DFT results

## Mg$_{2}$YLu$_{3}$ in No. 5
PET-MAD-S 1.6 (machine-learned potential) results
heat of formation: 0.05 eV/atom

## Ta$_{3}$NbO$_{10}$ in No. 6
r2SCAN results
computed electronic band gap: 3.37 eV

## TiWSi$_{4}$ in No. 22, (110)-oriented surface, 4.1 Å film
rev-vdW-DF2 results
remark: doubtful: it includes the strain energy of another functional's geometry
surface formation energy: 2.18 J/m²

## La$_{2}$CdSnO$_{6}$ in No. 14, (001)-oriented surface, 9.0 Å film
MACE-MPA-0+D3(BJ) (machine-learned potential) results
surface formation energy: 1.12 J/m²

## RbKBrI in No. 123, barium incorporated on the rubidium sublattice, 25% Ba
r2SCAN results
computed largest gap near E$_{F}$: 4.206 eV
computed electronic gap between occupied and empty levels: 0.000 eV

## WPt3 in I4/mmm
r2SCAN results
V/N: 15.2 Å³ per atom

## Y$_{2}$AlGaO$_{6}$ in No. 148
PBEsol results
remark: doubtful: the cell and its end members may not have kept one structure
YAlO$_{3}$–YGaO$_{3}$ mixing energy (R$\bar{3}$c endmembers as reference): 3.397 meV/atom

## NbMoS$_{4}$ in No. 187, bismuth incorporated on the molybdenum sublattice, 1 in 4
PBE+D3(BJ) results
substitution energy E$_{sub}$: 5.17 eV

## CaGa$_{2}$As$_{2}$ in No. 166, germanium incorporated on the gallium sublattice, 1 in 14
LDA results
remark: doubtful
total spin moment per cell: 0.141 μB
maximum site-projected spin moment: 0.016 μB

## K4PtNi in R-3m
PET-OMat-S (machine-learned potential) results
arithmetic mean of the Voigt and Reuss shear moduli: 4.31 GPa
VRH Young's modulus: 11.47 GPa
C$_{11}$: 16.82 GPa
C$_{12}$: 8.78 GPa
C$_{13}$: 8.91 GPa
C$_{33}$: 15.69 GPa

## Ge$_{5}$Si$_{3}$ in No. 160, boron incorporated on the silicon sublattice (site 1 of 3), 1 in 12
PBEsol results
unit-cell parameter a: 3.911 Å
c lattice constant: 38.46 Å
mean dopant–neighbour distance over the 4 closest atoms: 2.150 Å
change in average atomic volume: -2.622 %

## rutile NiF2 in P42/mnm
PBEsol results
unit-cell parameter a: 4.629 Å
c lattice constant: 3.040 Å
experiment: a = 4.651, c = 3.084 Å (tetragonal)

## InGaSeTe in No. 160
PBE+D3(BJ) results
computed electronic band gap: 0.36 eV

## SbBr3 in C2/m, sheet, 1 layer
HSE06 results
conduction band minimum below the vacuum level: 4.07 eV

## Au3Ag3Sn2 in Amm2
AM05 results
remark: doubtful
electronic DOS in a window of about ±0.4 eV centered on the Fermi energy: 0.310 states/eV per atom

## PbBr$_{2}$ in No. 64, two-dimensional structure, 1 layer
rev-vdW-DF2 results
computed electronic band gap: 2.78 eV
experiment: bulk PbBr2 (Pnma): optical gap 3.93 eV (8 K, two-photon excitation spectroscopy)